| formula | symmetry | system | measured | method | result |
|---|---|---|---|---|---|
| WSTe | - | sheet, two layers, turned 180°, S over W | - | LDA | interlayer binding energy of the bilayer 0.242 J/m^2 |
| SnMgSeTe | P6<sub>3</sub>mc, #186 | - | - | r2SCAN | E<sub>f</sub> -0.73 eV/atom |
| beta-cristobalite SiO2 | I-42d | - | SiO2 (P3121): volume 12.58 Å³/atom (diffraction) | PET-MAD-S 1.6 (machine-learned potential) | average volume per atom 15.0 Å3/atom |
| hcp Au | P63/mmc | - | Au (Fm-3m): shear modulus 27 GPa (approximate value), Young's modulus 79 GPa | LDA | D(E) averaged from about 0.4 eV below to about 0.4 eV above E<sub>F</sub> 0.300 states/eV per atom; polycrystalline shear modulus in the Voigt-Reuss-Hill approximation 29.94 GPa; Young's modulus (Voigt–Reuss–Hill average) 84.95 GPa; second-order elastic constant C<sub>11</sub> 216.4 GPa; second-order elastic constant C<sub>12</sub> 172.7 GPa; second-order elastic constant C<sub>13</sub> 132.8 GPa |